Computed values

NaInTe2 (I4/mcm, no. 140) was studied in PET-OMat-S+D3(BJ) (machine-learned potential), where its ΔE_f equals -0.58 eV atom⁻¹.

Fe2RhNi5 (Pmmm, no. 47) was studied in SevenNet-0 (machine-learned potential), where its K_0 equals 174 GPa.

Within SCAN, In2GaPAs2 (Cm, no. 8) is found to have a m_e* of 0.03 m0.

tetragonal YOCl (P4/nmm) was studied in GGA-PBE, where its average volume per atom equals 17.2 Å³/atom. In the lab, it shows a volume of 16.75 Å³/atom (diffraction).

Within PBE+D3(BJ), InAlTe3 (Cm, no. 8) is found to have an average volume per atom of 29.0 Å³/atom.

ordered Hf0.5Ti0.5Si (P2_1/m, no. 11) (-0.8% biaxial strain in the (001) plane) was studied in GGA-PBEsol, where its density of states N(E) averaged over approximately E_F ± 0.2 eV equals 0.273 states/eV per atom, its E(ε) − E(0) equals 1.977 meV/atom and its average in-plane stress (tensile positive) equals -2.364 GPa.

Within rigid-ion Morse (force field), Ba3Al2SnO8 (Cm, no. 8) (remark: without LO-TO splitting) is found to have a maximum zone-center phonon frequency (no LO-TO splitting) of 747 cm-1.

AlGa3N4 (P3m1) was studied in PET-OMAD-S (machine-learned potential) (remark: without LO-TO splitting), where its maximum zone-center phonon frequency (no LO-TO splitting) equals 748 cm-1.